Computed values

MAX-phase Ti2AlN was studied in r2SCAN meta-GGA, where its room-temperature resistivity equals 18.0 μΩ cm. Measurements on it find a resistivity of 39 μΩ cm (295 K).
orthorhombic CaZn (Cmcm) was studied in r2SCAN meta-GGA, where its room-temperature resistivity equals 18.0 μΩ cm.
Y3Ru2Ge3 (Cmcm) was studied in r2SCAN meta-GGA, where its room-temperature resistivity equals 78.0 μΩ cm.
rhombohedral Hf2ZrN2 (R-3m) was studied in r2SCAN meta-GGA, where its room-temperature resistivity equals 33.0 μΩ cm.